Simulation summary

crystal; symmetry; system; experiment; functional; remark; result
Mg8Sn3Se14; No. 13; -; -; DFT-HSE06; -; calculated minimum vertical gap between the valence and conduction bands 1.14 eV
AlTiSbO6(013) surface; No. 30; -; -; DFT-r2SCAN; -; surface energy 1.48 J/m2
Cu7GaAl6O14; R-3; N on O's site; -; r2SCAN, against HSE06's band edges; -; "energy of the defect's acceptor level (E_VBM = 0) 0.69 eV; ionisation energy of the defect's deepest level with respect to the closer band edge 0.69 eV; defect emission peak energy 2.49 eV; classical capture barrier height in the configuration coordinate diagram 9.17 eV"
K2BiPaO6; No. 216; -; -; DFT-r2SCAN; -; volume 15.5 A^3/atom
MgHf2N2; R-3m; -; -; DFT-r2SCAN; -; volume 13.7 A^3/atom
LiSn3; No. 166; -; -; DFT-r2SCAN; -; volume 30.4 A^3/atom
GaAlN2; No. 33; -; -; DFT-r2SCAN; -; formation energy from the elements -1.14 eV/atom
TcSi23O48; No. 5; -; -; DFT-r2SCAN; -; "crystal density 2.71 g/cm³; formation energy with respect to competing phases 44 meV atom⁻¹; E_coh 6.39 eV/atom"
Sr7Sn(BO3)6; No. 148; -; -; DFT-HSE06; -; "calculated minimum vertical gap between the valence and conduction bands 5.74 eV; crystal density 4.26 g/cm³; formation energy with respect to competing phases -4 meV atom⁻¹"
TlAlAs2(110) surface; No. 122; -; -; DFT-r2SCAN; -; surface energy 0.59 J/m2
ZrMnGe; Pnma; -; -; DFT-r2SCAN; -; "shear modulus of elasticity 86 GPa; Young's modulus of elasticity 208 GPa"
LaTaO4; Cmc21; -; LaTaO4 (monoclinic P21/c): static permittivity = 21.2 (ceramic, 300 K, infrared reflectivity fit); DFT-r2SCAN; -; ε_s 47.6
Rb2CdSiTe4; No. 121; -; -; DFT-HSE06; -; "calculated minimum vertical gap between the valence and conduction bands 2.09 eV; calculated energy gap including spin-orbit interaction 1.70 eV"
SnGeO3; No. 162; -; -; DFT-r2SCAN; -; volume 20.9 A^3/atom
Sc4W4C7; No. 160; -; -; DFT-r2SCAN; -; volume 11.8 A^3/atom
GaTaTe2; No. 187; -; -; DFT-r2SCAN; -; "shear modulus of elasticity 34 GPa; Young's modulus of elasticity 82 GPa"
Ca3Y4S8; C2/m; -; -; DFT-r2SCAN; -; "crystal density 3.49 g/cm³; formation energy with respect to competing phases 21 meV atom⁻¹; E_coh 5.48 eV/atom; density of states at the Fermi level 0.23 per eV per atom"
Ti3Pt; Pm-3n; -; volume = 15.91 Å³/atom (diffraction); DFT-r2SCAN; -; volume 15.9 A^3/atom
BaPb2Ti2O7; Imm2; -; -; DFT-HSE06; -; "calculated minimum vertical gap between the valence and conduction bands 3.74 eV; calculated energy gap including spin-orbit interaction 3.42 eV"
SnS (tin monosulfide); No. 198; -; -; r2SCAN+rVV10; -; magnetization M 0.00 μ_B/atom
Ti6Fe5In2; No. 139; -; -; DFT-r2SCAN; the magnetic order is undecided; magnetization M 0.30 μ_B/atom
Li3Mg13Al13As4Se8S20; No. 111; -; -; DFT-HSE06; -; calculated band gap E_g 3.65 eV
GeSi8; P21; -; -; r2SCAN+rVV10; -; calculated band gap E_g 1.25 eV
Rb6K2Na3InAl4F24; No. 166; -; -; DFT-r2SCAN; -; "E_ST (electron) 1.41 eV; separation between the self-trapped electron level and the bottom of the conduction band 3.02 eV"
Hf2Sb; I4/mmm; -; -; DFT-r2SCAN; -; formation energy from the elements -0.48 eV/atom
SrCa2Ni3Ir3; No. 12; -; -; DFT-r2SCAN; -; formation energy from the elements -0.32 eV/atom
ScInTeO6; No. 150; -; -; DFT-r2SCAN; -; formation energy from the elements -2.14 eV/atom
Sc2TiN3; P-3m1; (10-12) surface; -; DFT-r2SCAN; -; workfunction 2.47 eV
InAlAs2; No. 33; -; -; DFT-r2SCAN; -; magnetization M 0.00 μ_B/atom
Li2ThI6; No. 162; -; -; r2SCAN+rVV10; -; formation energy from the elements -1.36 eV/atom
CaScHfN3; No. 151; neutral N-site vacancy (V_N), μ_N at the N-rich limit; -; DFT-r2SCAN; -; defect formation enthalpy ΔH_f 3.33 eV
Y5Al3Se12; Ia-3d; -; -; DFT-HSE06; -; calculated band gap E_g 1.83 eV